{"formula": "gallium phosphide", "sg": "#166", "xc": "CHGNet 0.3.0 (machine-learned potential)", "mean atomic volume [Å^3/atom]": 21.0, "measured": "GaP (F-43m): volume 20.24 Å³/atom (diffraction)"}